First-principles data

crystal & symmetry & system & theory & calculated Eg (direct) [eV] & experiment \\
\hline
GaAl3N4 & Amm2 & -1% uniaxial strain along [100] & DD-RSH-CAM & 5.276 & GaAl3N4 (alloy, P63mc): band gap 5.2 eV (film, doped, 295 K, photoluminescence) \\